{"formula": "Ga₅MoSc₂", "sg": "I4mm", "case": "neutral missing Mo atom, periodic cell with 32 atoms", "xc": "HSE06 hybrid DFT", "density of states N(E) averaged over approximately E_F ± 0.4 eV [states/eV per atom]": 0.324}
{"formula": "Hf₂MgZr", "sg": "P4mm", "case": "Ca-for-Mg substitution, site fraction 1/9", "xc": "PET-OMAD-S (machine-learned potential)", "substitutional energy [eV]": 0.71}
{"formula": "FeGeTa", "sg": "Pnma", "measured": "a = 6.241, b = 3.781, c = 7.253 Å (single crystal, single-crystal X-ray diffraction, on the paper's own axes)", "xc": "DFT (PBEsol)", "unit cell dimension a [angstrom]": 6.200, "length of lattice vector b [angstrom]": 3.816, "lattice parameter c [angstrom]": 7.019, "ρ_calc [g/cm^3]": 12.37, "average nearest-neighbor distance [angstrom]": 2.448, "minimum atomic pair distance r_min [angstrom]": 2.342}
{"formula": "Br₄CaTl₂ (100)", "sg": "C2/m", "case": "thickness t = 18.3 Å", "xc": "HSE06 hybrid DFT", "E_surf [J m-2]": 0.07}
{"formula": "C₃GeSi₅Sn", "sg": "Cm", "xc": "r2SCAN meta-GGA", "remark": "doubtful", "mixing energy relative to SnGeSi₈ and SnGeC₈ in the Cm structure [meV/atom]": -142.7}
{"formula": "Fe₃LiO₁₂Sr₄", "sg": "Im3̄m", "xc": "PBEsol+DMFT", "maximum long-time d-shell magnetic moment in the paramagnetic phase [Bohr magnetons]": 2.882, "largest instantaneous d-electron local moment [Bohr magnetons]": 3.151}
{"formula": "double perovskite strontium aluminum tantalate", "sg": "Fm3̄m", "case": "H-for-O substitution, site fraction 1/24", "xc": "HSE06 hybrid DFT", "computed largest E_g near the Fermi energy [eV]": 3.974, "computed energy separation between the highest filled and lowest empty states [eV]": 0.885, "cell spin magnetic moment [Bohr magnetons]": 1, "largest atomic spin magnetic moment [Bohr magnetons]": 0.627}
{"formula": "C₃Nb₂TaTi (112̄0)", "sg": "R3m", "case": "thickness t = 6.2 Å", "xc": "HSE03", "work function [eV]": 3.46}
{"formula": "Se₄Ti₃", "sg": "P6₃/m", "case": "N-for-Se substitution (6-fold site), 6.25% N substitution", "xc": "DFT (PBEsol)", "density of states N(E) averaged over approximately E_F ± 0.4 eV [states/eV per atom]": 0.568}
{"formula": "Ba₂Li₃N₄Nb (001)", "sg": "C2/c", "case": "thickness t = 4.8 Å", "xc": "optB88-vdW", "IP [eV]": 2.71}
{"formula": "LaYAgAl", "sg": "P4mm", "case": "(110) surface, 5.0 Å film", "xc": "rev-vdW-DF2", "work function [eV]": 3.14}
{"formula": "AsBiCs₂Sr₂", "sg": "P4mm", "xc": "GW (G₀W₀@r2SCAN)", "computed largest E_g near the Fermi energy [eV]": 1.663, "computed energy separation between the highest filled and lowest empty states [eV]": 1.663}
{"formula": "μ-Ni₆Ta₇", "case": "Nb-for-Ta substitution (15-fold site), site fraction 1/28", "xc": "HSE06 hybrid DFT", "density of states N(E) averaged over approximately E_F ± 0.4 eV [states/eV per atom]": 0.626}
{"formula": "MgP₂Pd₅Y", "sg": "P4/mmm", "xc": "DFT (PBEsol)", "formation energy from the elements [eV per atom]": -0.91}
{"formula": "InLaPo₂ (110)", "sg": "Amm2", "case": "thickness t = 9.7 Å", "xc": "PET-MAD-S 1.6 (machine-learned potential)", "E_surf [J m-2]": 0.47}
{"formula": "Rb4K2AsP", "sg": "C2/m", "xc": "r2SCAN meta-GGA", "volume per atom [Å3/atom]": 39.5}